Simulation summary

SnCN2 (#166) by GGA-PBE → average volume per atom 16.7 Å3/atom
NiAs-type palladium antimonide by GGA-PBEsol → average volume per atom 20.2 Å3/atom [lab value: volume 20.10 Å³/atom (diffraction)]
TiCl2 (Fm-3m) by CHGNet 0.3.0 (machine-learned potential) → average volume per atom 19.8 Å3/atom
rock-salt scandium nitride (#225) by GGA-PBE → average volume per atom 11.5 Å3/atom [lab value: volume 10.94 Å³/atom (diffraction)]
TaWMoP3 (#156) by GGA-PBE → average volume per atom 15.0 Å3/atom
antifluorite sodium selenide, uniaxial strain ε = +3% along [001] by LDA → average volume per atom 24.8 Å3/atom [lab value: unstrained Na2Se (Fm-3m): volume 26.31 Å³/atom (diffraction)]
Hf2ZrC2N (P-3m1) by GGA-PBEsol → average volume per atom 12.2 Å3/atom
famatinite Cu3SbS4 (#121), pressure: 8 GPa by GGA-PBE → average volume per atom 18.2 Å3/atom [lab value: Cu3SbS4 (I-42m) at ambient pressure: volume 19.49 Å³/atom (diffraction)]